Q: What does WC give for the (010) surface of BaMo2F8 (space group Immm, No. 71) (12.5 Å film) (remark: not the ground state)?
A: The ionization potential is 4.84 eV.

Task: estimate the r2SCAN+SOC result for the (010) surface of CuSnBiTe3 (space group P21/m) (8.5 Å film).
Answer: ionization potential 4.89 eV

Q: What does r2SCAN+D3(BJ)-ATM give for the (100) surface of Cd4HgTe5 (space group I-4m2) (6.9 Å film)?
A: The ionization potential is 5.38 eV.

Q: What does mBEEF give for the (110) surface of CaSnO3 (space group Cmcm) (6.0 Å film)?
A: The ionization potential is 5.48 eV.
Measurements on CaSnO3 (Pnma) find an ionisation energy of 8.207 eV (film, 17 nm, in situ UPS).